DFT results

crystal & space group & case & theory & remark & result & lab value \\
\hline
tetragonal Mn$_2$B & I4/mcm & - & DFT-r2SCAN & - & mean atomic volume 9.2 Å³/atom & volume 9.29 Å³/atom (diffraction) \\
NaCl-type YbAs & - & - & revTPSS & - & bulk modulus B$_0$ 63 GPa & bulk modulus 85 GPa (295 K, synchrotron powder X-ray diffraction under pressure) \\
Sr$_2$(VO)$_3$(SeO$_3$)$_5$ & Pnma & - & DFT-HSE06 & in its own antiferromagnetic order & net magnetic moment μ 0.00 μ_B/atom & - \\
cotunnite (PbCl$_2$) & - & geometry from r2SCAN plus rVV10 nonlocal correlation & DD-r²SCANH with spin-orbit coupling & - & theoretical lowest direct bandgap 5.04 eV & band gap 4.88 eV (orthorhombic, 298 K) \\
chalcopyrite CuGaS$_2$ & - & - & PBE0 & - & theoretical band-gap energy 2.83 eV & band gap 2.5 eV (chalcopyrite) \\
demicheleite-(Br) (BiSBr) & - & - & rev-vdW-DF2 & - & enthalpy of formation -0.59 eV per atom & formation enthalpy -168 kJ/mol (give or take 0.02, at 298 K, from decomposition pressures) \\
B$_6$P & R-3m & using the r²SCAN-relaxed structure & G0W0 from r²SCAN & - & theoretical lowest direct bandgap 3.63 eV & - \\
kyawthuite (BiSbO4) & C2/c & - & MS2 & - & cell length a 12.029 angstrom; unit-cell parameter b 4.923 angstrom; unit cell dimension c 5.505 angstrom; angle β between lattice vectors a and c 105.28 deg & b = 4.889 Å (powder XRD, on the paper's own axes) \\